Hf3Si3N8 [Pm, No. 6]
functional: DFT (PBEsol)
remark: doubtful
direction-averaged hole mass mh (harmonic mean): 1.549 m_e

Co5Ni3Al18 [Cm, No. 8]
functional: DFT (PBE)
magnetic moment: 0.00 μB/atom

Se [P3121]
functional: DFT (r2SCAN)
remark: doubtful: it relaxed to a cell whose proportions differ from the given one's by over 8%
atomic volume: 28.8 Å³ per atom
lab value: volume = 27.26 Å³/atom (diffraction)

BaSrTi2O6 [P4/mmm], +2.4% uniaxial strain along [100], other dimensions held
functional: RPBE
calculated minimum vertical band gap: 1.731 eV
lab value: BaSrTi2O6 (alloy, Pm-3m): smallest direct gap = 3.96 eV (film, optical transmittance)

ScMg2Se3F [P-6m2, No. 187]
functional: DFT (PBEsol)
lowest zone-centre optic mode frequency (negative when imaginary): 87.03 cm^-1
direction-averaged optical dielectric constant: 7.887
directionally averaged long-wavelength refractive index: 2.808

Ti5SnP6 [C2/m, No. 12]
functional: SevenNet-0 (machine-learned potential)
incompressibility: 100 GPa

ordered Si0.25Ge0.75 [P-6m2, No. 187], -1% [1-100] uniaxial strain
functional: DFT (PBEsol)
mean lateral strain ε_lat: 0.222 %

ordered Sn0.5Si0.5O2 [F-43m, No. 216]
functional: DFT (r2SCAN)
electron band mass: 0.49 m_e

CsCl-type CuPd, (001) plane strained biaxially by -2%
functional: DFT (PBEsol)
Fermi velocity averaged over the Fermi surface: 3.623 10⁵ m/s
energy difference ΔE with respect to the unstrained lattice: 2.864 meV atom⁻¹
average in-plane stress (σxx + σyy)/2 (tensile > 0): -1.372 GPa

Li3PS2Se2 [P-42_1m, No. 113], Cmm2 chemical order, 29% hetero-pairs
functional: DFT (LDA)
remark: doubtful: the cells may differ in a second way, such as a distortion that only some of them made, so their differences needn't come from the stated change
atomic volume: 19.8 Å³ per atom

niobium phosphide (NbP) [I4_1md, No. 109]
functional: DFT (PBE)
remark: without LO-TO splitting
highest phonon wavenumber at q = 0 (without LO–TO splitting): 380 cm^-1
lab value: highest zone-centre phonon = 391 cm⁻¹ (single crystal, Raman at room temperature)

HfGeSi2O8 [R3m, No. 160]
functional: DFT (PBEsol)
remark: doubtful: it includes the strain energy of another functional's geometry
ΔEf: -2.52 eV atom⁻¹

Hf2CN [P4/mmm, No. 123], +3% biaxial strain in (100), no Poisson relaxation
functional: PET-MAD-S 1.6 (machine-learned potential)
energy difference ΔE with respect to the unstrained lattice: 34.74 meV atom⁻¹
average in-plane stress (σxx + σyy)/2 (tensile > 0): 14.51 GPa

CaGa2P2 [P6_3/mmc, No. 194], +2.4% biaxial strain in (0001), no Poisson relaxation
functional: CHGNet 0.3.0 (machine-learned potential)
energy difference ΔE with respect to the unstrained lattice: 8.820 meV atom⁻¹
average in-plane stress (σxx + σyy)/2 (tensile > 0): 2.739 GPa

Fe4Mn [I4/mmm, No. 139]
functional: DFT (PBEsol)
density ρ: 8.579 g/cm3
average nearest-neighbour interatomic distance: 2.407 angstrom
lattice parameter a: 2.775 angstrom
c-axis length: 13.99 angstrom
⟨d⟩ from the Mn site to its 8 NNs: 2.403 angstrom

Fe4CoPd [Pm, No. 6]
functional: EAM (force field)
remark: doubtful: it relaxed to a cell whose proportions differ from the given one's by over 8%
incompressibility: 181 GPa

YGaTe2H2 [Pmm2, No. 25]
functional: PET-MAD-S 1.6 (machine-learned potential)
ΔEf: -0.43 eV atom⁻¹

OsNBr [P-6m2, No. 187]
functional: rVV10
ΔEf: 0.86 eV atom⁻¹

Sn3SiO8 [R-3], +1% uniaxial strain along [11-20]
functional: DFT (r2SCAN)
lattice parameter a: 6.893 angstrom
c-axis length: 8.790 angstrom
density ρ: 7.006 g/cm3
average nearest-neighbour interatomic distance: 1.904 angstrom
shortest Sn–X distance (X in the first shell): 2.002 angstrom
longest Sn–neighbour distance in the first coordination sphere: 2.172 angstrom

LuAgS2 [I4_1/amd, No. 141], (100) plane strained biaxially by +1.6%
functional: DFT (PBEsol)
atomic volume: 20.6 Å³ per atom

Fe2PtPd [Pmmm, No. 47]
functional: DFT (r2SCAN)
magnetic moment: 1.74 μB/atom

tetragonal barium peroxide, +2% biaxial strain in (110), no Poisson relaxation
functional: MACE-MPA-0 (machine-learned potential)
energy difference ΔE with respect to the unstrained lattice: 8.030 meV atom⁻¹
average in-plane stress (σxx + σyy)/2 (tensile > 0): 3.461 GPa

Ni4NbGe3 [Pm, No. 6]
functional: PET-OMat-S (machine-learned potential)
shear modulus (VRH average): 32.93 GPa
Hill-averaged Young's modulus: 91.72 GPa

CuCNO [R3m, No. 160]
functional: PBE+D3
electron band mass: 0.70 m_e